{"compound": "TmCuGa3", "space_group": "I4mm", "method": "DFT (r2SCAN)", "mean atomic volume [Å³/atom]": 17}
{"compound": "Cs2MgBeCl6", "space_group": "P-3m1", "method": "DFT (r2SCAN)", "ρ [g/cm^3]": 3.16, "signed distance to the hull of all other phases (positive above) [meV atom⁻¹]": 110, "atomisation energy per atom [eV per atom]": 3.49}
{"compound": "BaNi2B2", "space_group": "I4/mmm", "method": "DFT (r2SCAN)", "heat of formation [eV per atom]": -0.2}
{"compound": "CePd2Ga3", "space_group": "P6/mmm", "method": "DFT (r2SCAN)", "remark": "the magnetic order is undecided", "net magnetization [μB/atom]": 0.0}
{"compound": "Pr2Ni3Ge5", "space_group": "Ibam", "method": "DFT (r2SCAN)", "remark": "4f moments left out", "net magnetization [μB/atom]": 0.0}
{"compound": "Pb2AlSbO6", "space_group": "Fm-3m", "method": "r2SCAN+rVV10", "heat of formation [eV per atom]": -1.9}
{"compound": "zircon-type titanium orthosilicate", "method": "DFT (r2SCAN)", "heat of formation [eV per atom]": -3.1}
{"compound": "BaTh2Pt3", "space_group": "Cmcm", "method": "DFT (PBE)", "ρ [g/cm^3]": 12.19, "signed distance to the hull of all other phases (positive above) [meV atom⁻¹]": -3, "atomisation energy per atom [eV per atom]": 6.25, "total density of states (TDOS) at EF [per eV per atom]": 0.80}
{"compound": "CsSb4O6I (0001) surface", "space_group": "P6/mmm", "method": "r2SCAN+rVV10", "semilocal ionization energy [eV]": 5.92, "depth of the conduction band minimum below the vacuum level in semilocal DFT [eV]": 3.15}
{"compound": "ordered K0.5Na0.5BiO3", "space_group": "R3", "method": "DFT (r2SCAN)", "heat of formation [eV per atom]": -1.2}
{"compound": "Ge-substituted ATO-type AlPO4 in the H form", "method": "r2SCAN-D4 geometry with tabulated atomic radii", "pore limiting diameter [Å]": 4.4}
{"compound": "AcPd2Al", "space_group": "R-3m", "method": "DFT (r2SCAN)", "net magnetization [μB/atom]": 0.0}
{"compound": "dilute solid solution of antimony in iridium at 770 °C", "method": "VASP (PBE)", "binding energy between a solute atom and a vacancy [eV]": 0.486, "solute relaxation volume (ΔV_rel) [Å3]": 5.28, "jump attempt frequency [THz]": 2.13, "base-10 logarithm of the solute diffusivity D in cm²/s": -17.51}
{"compound": "HfSiAs", "space_group": "P4/nmm", "method": "DFT (r2SCAN)", "net magnetization [μB/atom]": 0.0}
{"compound": "Ba2NiSi3", "space_group": "P-62m", "method": "DFT (r2SCAN)", "theoretical VBM–CBM gap [eV]": 0.0}
{"compound": "RhIrCu2", "space_group": "R3m", "method": "DFT (r2SCAN)", "net magnetization [μB/atom]": 0.0}
{"compound": "TbZrSb", "space_group": "I4/mmm", "method": "r2SCAN+rVV10", "remark": "4f levels left out", "theoretical VBM–CBM gap [eV]": 0.0}
{"compound": "rhombohedral Al4C3", "space_group": "R-3m", "method": "r2SCAN, with faces that a learned potential relaxed and DFT didn't", "formation energy of a 5 nm nanoparticle from MLIP-relaxed slabs (no DFT relaxation) [eV per atom]": -0.055}
{"compound": "Zr3ICl2", "space_group": "C2/m", "method": "optB86b-vdW", "heat of formation [eV per atom]": -1.2}
{"compound": "LiBiS2", "space_group": "I4_1/amd", "method": "r2SCAN+rVV10", "heat of formation [eV per atom]": -0.9}
{"compound": "CaLa2PtGe2", "space_group": "Cmc21", "method": "a learned potential, on a structure that the potential relaxed and DFT didn't", "V_MLIP (MLIP-relaxed geometry, not DFT-relaxed) [Å³/atom]": 25.45, "ΔEf with both energy and relaxation from an ML potential instead of DFT [eV per atom]": -0.876, "ΔE_MLIP vs. competing phases (MLIP-relaxed, not DFT-relaxed) [meV atom⁻¹]": 73}
{"compound": "Cs3CaSnCl7", "space_group": "I4mm", "method": "r2SCAN+rVV10", "ρ [g/cm^3]": 3.24, "signed distance to the hull of all other phases (positive above) [meV atom⁻¹]": 19, "atomisation energy per atom [eV per atom]": 3.64}
{"compound": "Sr(H2PO2)2", "space_group": "C2/c", "method": "r2SCAN+rVV10", "mean atomic volume [Å³/atom]": 12, "lab value": "volume = 12.49 Å³/atom (293 K, diffraction)"}
{"compound": "PbHfO3", "space_group": "R3c", "method": "DFT (r2SCAN)", "mean atomic volume [Å³/atom]": 14, "lab value": "PbHfO3 (Pbam): volume = 13.97 Å³/atom (diffraction)"}
{"compound": "CsPt2Ga", "space_group": "R-3m", "method": "DFT (PBE)", "ρ [g/cm^3]": 8.52, "signed distance to the hull of all other phases (positive above) [meV atom⁻¹]": 27, "atomisation energy per atom [eV per atom]": 3.97, "total density of states (TDOS) at EF [per eV per atom]": 0.43}
{"compound": "niobium dioxide bromide", "space_group": "Ama2", "method": "r2SCAN+rVV10", "mean atomic volume [Å³/atom]": 19}
{"compound": "ZnTe, doped with 10^15.87 cm⁻³ Li, grown at 1000 °C with anion share 0.45", "method": "VASP (PBEsol)", "log₁₀ of the hole density in cm⁻³": 18.80, "acceptor depth [eV]": 0.0447, "μ − μ_sat [eV]": -1.39}
{"compound": "4H-SiC grown at T = 2100 °C with anion share 1 and doped with Al to 10^20.1 cm^-3", "method": "VASP (PBEsol)", "remark": "in holes, at the solubility limit", "log₁₀(doping limit/cm⁻³)": 20.62}
{"compound": "marcasite-type ruthenium diantimonide", "method": "DFT (PBE)", "net magnetization [μB/atom]": 0.0}
{"compound": "ZrO2: monoclinic ZrO2 with 1 C, 1 N and 1 H added, and 1 O removed, structure 023b4e", "method": "DFT (r2SCAN)", "energy relative to the initial configuration [eV]": -0.86}
{"compound": "KCuO", "space_group": "I4/mmm", "method": "hybrid DFT (HSE06)", "theoretical min. direct gap [eV]": 2.95}
{"compound": "Ga-doped Ge (10^20.7 cm⁻³) grown at 450 °C", "method": "VASP (PBEsol)", "log₁₀ of the hole density in cm⁻³": 20.70, "acceptor depth [eV]": 0.00790}